Computed values

## Ba2YPaO6 [Fm-3m]
r²SCAN+rVV10 results
density: 6.80 g/cm³
energy above competing phases: 36 meV/atom
cohesive energy: 6.94 eV/atom

## YScN2 [Fd-3m]
r2SCAN results
density: 5.17 g/cm³
energy above competing phases: 59 meV/atom
cohesive energy: 6.44 eV/atom

## LiNiCuZnSb2 [I212121]
r2SCAN results
net magnetic moment: 0.00 μB/atom

## Mg3Pd20Si6 [I4/mmm]
r2SCAN results
formation energy: -0.61 eV/atom

## (0 1 0)-oriented Cs4NiPtAs4 surface [Amm2]
the study of adsorption in HSE06 (starting from r²SCAN's structures) results
adsorption energy of CO by HSE06: -0.55 eV

## Ca3(PO4)2 [P-1]
r2SCAN results
hole self-trapping energy: 1.19 eV
depth of the self-trapped hole's level: 2.94 eV
depth of the level of a hole self-trapped on O: 2.94 eV

## GaGeTe [R-3m]
r²SCAN+D4 results
barrier to sliding: 1.52 meV/Å²
barrier to sliding, at the harder gap if there are two: 1.52 meV/Å²

## (0 1 1)-oriented Sr2Sc3Ge4 surface [Pnma]
r2SCAN results
work function: 3.18 eV

## (0 0 1)-oriented Ta4PdPb surface [P4/nmm]
r²SCAN+rVV10 results
work function: 4.37 eV

## Cu2SiSe3 [Imm2]
HSE06 results
computed least direct gap: 0.65 eV
computed band gap with spin-orbit coupling: 0.62 eV
density: 5.16 g/cm³
energy above competing phases: 13 meV/atom
experiment: Cu2SiSe3 (β, monoclinic, Cc): density = 5.237 g/cm³ (X-ray density)

## KLa5Zn2Ge2O6 [P-3m1]
r2SCAN results
volume: 19.5 Å³/atom

## HfAl4C4 [P-3m1]
HSE06 results
volume: 11.7 Å³/atom

## (0001)-oriented Mg5O4(OH)F surface [P-3m1], against: CdTe
HSE06, as a correction to r²SCAN+rVV10 results
ionisation energy by HSE06: 9.92 eV
electron affinity by HSE06: 6.99 eV

## KMo2O4 [P-1]
r2SCAN results
computed band gap: 0.28 eV

## KCoO2 [P6_3/mmc]
r²SCAN+U results
volume: 11.0 Å³/atom
experiment: KCoO2 (P4/nmm): volume = 14.36 Å³/atom (diffraction)

## Pt2Al [I4/mmm]
r2SCAN results
computed band gap: 0.00 eV

## (0001)-oriented CaPoO3 surface [R-3]
r2SCAN results
ionization energy: 3.37 eV

## RaZn3Se4 [P3_121]
G₀W₀@r²SCAN results
computed band gap by G0W0: 2.53 eV

## CdSiTe3 [C2/m]
G0W0 with spin-orbit coupling results
computed band gap: 0.96 eV

## Sr14Ni7O27 [P321]
r2SCAN results
remark: the magnetic order is undecided
net magnetic moment: 0.04 μB/atom

## La2Ir [R-3m]
r2SCAN results
formation energy: -0.69 eV/atom

## TlBa2NbO6 [Fm-3m]
HSE06 results
formation energy: -2.40 eV/atom

## SmThGe2 [Cmcm]
PBEsol results
density: 8.61 g/cm³
states at Fermi level: 0.40 per eV per atom

## Mg3Co4Al8 [Fm-3m]
r2SCAN results
formation energy: -0.23 eV/atom

## Sc4Ir3Tl2 [Cmmm]
r2SCAN results
formation energy: -0.80 eV/atom

## (1 0 2)-oriented NaCuSnTe2 surface [Pnma]
r²SCAN+rVV10 results
surface energy: 0.31 J/m2

## (1 0 4)-oriented CaNb2Ir2 surface [I4/mmm]
r2SCAN results
surface energy: 1.82 J/m2

## InNbBO3N [P3], point defect V_N^0
r2SCAN results
change of the net moment by a vacancy: 1 μB

## La2SnO2Cl [P4/nmm]
r²SCAN+rVV10 results
shear modulus: 34 GPa
Young's modulus: 89 GPa

## (21-31)-oriented Zr6SiBr12 surface [R-3]
r²SCAN+rVV10 results
surface energy: 0.29 J/m2

## Hf2Ge2PS [P4/nmm]
r2SCAN results
volume: 17.4 Å³/atom

## Sc3Co7Ni5 [Fm-3m]
r2SCAN results
bulk modulus: 154 GPa